First-principles data

Calculations on the barium strontium manganese oxide Ba<sub>2</sub>SrMn<sub>2</sub>O<sub>8</sub> (#166) ((0001) in-plane biaxial strain of +1.5%) with r2SCAN meta-GGA (remark: without LO-TO splitting) yield a highest phonon wavenumber at q = 0 (without LO–TO splitting) of 875 cm⁻¹.
With MACE-MPA-0 (machine-learned potential), we obtain for intermetallic Mg<sub>6</sub>Hf<sub>2</sub>ZrIn<sub>3</sub> (#12) (pressurized to 2 GPa) (remark: without LO-TO splitting) a highest phonon wavenumber at q = 0 (without LO–TO splitting) of 257 cm⁻¹.
With DFT (PBEsol), we obtain for GeSi5C2 (Pmm2) (remark: without LO-TO splitting) a highest phonon wavenumber at q = 0 (without LO–TO splitting) of 647 cm⁻¹.
Calculations on Hg<sub>2</sub>Zn<sub>3</sub>S<sub>4</sub>Se (#160) with DFT (PBEsol) (remark: without LO-TO splitting) yield a highest phonon wavenumber at q = 0 (without LO–TO splitting) of 331 cm⁻¹.
Calculations on ZnCd<sub>4</sub>SSe<sub>4</sub> (#44) (strained +4.5% in shear between [100] and [010]) with Stillinger-Weber (force field) (remark: without LO-TO splitting) yield a highest phonon wavenumber at q = 0 (without LO–TO splitting) of 411 cm⁻¹.
Calculations on GaAl<sub>2</sub>PSb<sub>2</sub> (#156) ((0001) in-plane biaxial strain of +2.4%) with r2SCAN meta-GGA (remark: without LO-TO splitting) yield a highest phonon wavenumber at q = 0 (without LO–TO splitting) of 420 cm⁻¹.
Calculations on ScI<sub>3</sub> (scandium(III) iodide) (#148) ((0001) in-plane biaxial strain of +1.5%) with r2SCAN+D3(BJ) (remark: without LO-TO splitting) yield a highest phonon wavenumber at q = 0 (without LO–TO splitting) of 250 cm⁻¹.
With MACE-MPA-0 (machine-learned potential), we obtain for HfTiBS (#164) (remark: without LO-TO splitting) a highest phonon wavenumber at q = 0 (without LO–TO splitting) of 488 cm⁻¹.
Calculations on Sc2B (P-3m1) with r2SCAN+D3(BJ) (remark: without LO-TO splitting) yield a highest phonon wavenumber at q = 0 (without LO–TO splitting) of 508 cm⁻¹.
Calculations on CuGe<sub>4</sub>S<sub>2</sub>Se<sub>3</sub> (#160) with r2SCAN meta-GGA (remark: doubtful: it relaxed to a cell whose proportions differ from the given one's by over 8%; without LO-TO splitting) yield a highest phonon wavenumber at q = 0 (without LO–TO splitting) of 351 cm⁻¹.
Calculations on YAgSeS (P3m1) with HSEsol (remark: without LO-TO splitting) yield a highest phonon wavenumber at q = 0 (without LO–TO splitting) of 335 cm⁻¹.
Calculations on TiVGe (I4/mmm) (-0.5% uniaxial strain along [100]) with r2SCAN meta-GGA (remark: without LO-TO splitting) yield a highest phonon wavenumber at q = 0 (without LO–TO splitting) of 323 cm⁻¹.
With HSE06 hybrid DFT, we obtain for intermetallic SrLa<sub>2</sub>Hg<sub>3</sub> (#123) (remark: without LO-TO splitting) a highest phonon wavenumber at q = 0 (without LO–TO splitting) of 103 cm⁻¹.
Calculations on SnC<sub>5</sub>Si<sub>2</sub> (#82) with GFN1-xTB (tight binding) (remark: without LO-TO splitting) yield a highest phonon wavenumber at q = 0 (without LO–TO splitting) of 950 cm⁻¹.
With HSE06 hybrid DFT, we obtain for NiAs-type PtSn (P63/mmc) (remark: without LO-TO splitting) a highest phonon wavenumber at q = 0 (without LO–TO splitting) of 192 cm⁻¹.
With HSE06 hybrid DFT, we obtain for Ba<sub>4</sub>Ge<sub>3</sub>O<sub>10</sub> (#139) (uniaxial strain ε = +1.5% along [110]) (remark: without LO-TO splitting) a highest phonon wavenumber at q = 0 (without LO–TO splitting) of 637 cm⁻¹.
With r2SCAN meta-GGA, we obtain for GaAsS4 (I-4) (at 1.5 GPa) (remark: without LO-TO splitting) a highest phonon wavenumber at q = 0 (without LO–TO splitting) of 415 cm⁻¹.
With optB88-vdW, we obtain for TaSe<sub>2</sub> (tantalum(IV) selenide) (#166) ((0001) in-plane biaxial strain of +2%) (remark: without LO-TO splitting) a highest phonon wavenumber at q = 0 (without LO–TO splitting) of 247 cm⁻¹.
Calculations on LiAsF<sub>6</sub> (lithium hexafluoroarsenate(V)) (#148) with WC (remark: without LO-TO splitting) yield a highest phonon wavenumber at q = 0 (without LO–TO splitting) of 646 cm⁻¹. When it is measured, the highest zone-centre phonon is 712 cm⁻¹ (powder, infrared absorption).
Calculations on MgAs<sub>2</sub>O<sub>6</sub> (#12) with HSE06 hybrid DFT (remark: without LO-TO splitting) yield a highest phonon wavenumber at q = 0 (without LO–TO splitting) of 991 cm⁻¹.
Calculations on the silver vanadium telluride Ag<sub>3</sub>VTe<sub>4</sub> (#215) ((110)-plane biaxial strain: +2%, cell clamped out of plane) with HISS (remark: without LO-TO splitting) yield a highest phonon wavenumber at q = 0 (without LO–TO splitting) of 278 cm⁻¹.
With SevenNet-l3i5 (machine-learned potential), we obtain for intermetallic NbRuIrMo (#47) (remark: without LO-TO splitting) a highest phonon wavenumber at q = 0 (without LO–TO splitting) of 159 cm⁻¹.
Calculations on InGa<sub>5</sub>P<sub>3</sub>Sb<sub>3</sub> (#156) with PET-OMat-S (machine-learned potential) (remark: without LO-TO splitting) yield a highest phonon wavenumber at q = 0 (without LO–TO splitting) of 330 cm⁻¹.
With MACE-MPA-0 (machine-learned potential), we obtain for CV2 (P-3m1) (remark: without LO-TO splitting) a highest phonon wavenumber at q = 0 (without LO–TO splitting) of 558 cm⁻¹.